When TiSnSe₄ (Cmmm, no. 65) is calculated with DFT (r2SCAN), the a is 8.774 angstrom, the b-axis length is 8.897 angstrom, the lattice parameter c is 3.868 angstrom, the density is 5.306 g/cm3 and the nearest-neighbor distance averaged over all atoms is 2.574 angstrom.
When InSnTe₂ (P4/mmm, no. 123) (under biaxial strain of -1% in the (001) plane) is calculated with MACE-MPA-0 (machine-learned potential), the energy relative to the unstrained structure is 1.757 meV/atom and the mean in-plane stress σ∥ (positive = tensile) is -0.903 GPa.
When a two-dimensional (2D) nanosheet of GaSe is calculated with DFT (PBEsol), the mean 2D Young's modulus is 70.98 N/m.
As measured, Pt (Fm-3m) has a shear modulus of 60.9 GPa (fcc), a Young's modulus of 168 GPa (fcc), a C11 of 347 GPa (fcc), a C12 of 250.7 GPa (single crystal, 300 K), a C44 of 76.5 GPa (fcc) and a Poisson's ratio of 0.38 (polycrystal, 295 K). When Pt is calculated with SevenNet-l3i5 (machine-learned potential), the G_Hill is 56.76 GPa, the Young's modulus (Voigt–Reuss–Hill average) is 158.2 GPa, the elastic stiffness coefficient c11 is 295.2 GPa, the elastic stiffness coefficient c12 is 224.1 GPa, the elastic stiffness coefficient c44 is 77.67 GPa and the polycrystalline Poisson's ratio ν (Hill average) is 0.394.
We ran DFT-LDA on RhCo₂Ni (Pmm2, no. 25) (uniaxial strain ∥ [010]: +2.4%) and found that its D(E) averaged from about 0.2 eV below to about 0.2 eV above EF is 1.130 states/eV per atom, its spin polarization near EF is -39.26 % and its largest atomic spin magnetic moment is 1.831 μ_B.
We ran DFT (PBE) on YAlN2 (R3m) and found that its compression modulus is 129 GPa.
When Li₄Co₃OF₈ (Cm, no. 8) (under biaxial strain of -2% in the (100) plane) is calculated with SevenNet-0 (machine-learned potential), the energy relative to the unstrained structure is 2.872 meV/atom and the mean in-plane stress σ∥ (positive = tensile) is -2.354 GPa.
When InAl₅As₆ (P3m1, no. 156) is calculated with PBE0, the computed Eg is 2.32 eV.
We ran DFT (PBE) on L12 AgPt3 (Pm-3m) and found that its enthalpy of formation is 0.03 eV per atom.
We ran DFT-LDA on Mg₃SeTe₂ (P3m1, no. 156) and found that its mean atomic volume is 30.5 Å³/atom.
We ran DFT-LDA on CdZnSSe (P3m1) and found that its mean atomic volume is 22.8 Å³/atom.
As measured, unstrained Nb2O5 (orthorhombic, Pbam) has a band gap of 3.5 eV. We ran DFT (r2SCAN) on Nb2O5 (Pmmn) (+2.25% biaxial strain in the (010) plane, other dimensions held) and found that its computed lowest direct bandgap is 3.369 eV.